Formula	System	Functional	Theoretical band-gap energy [eV]	measured
chalcopyrite zinc silicon arsenide	at 2 GPa	DFT-HSE06	1.7	ZnSiAs2 (I-42d) at ambient pressure: band gap 1.7 eV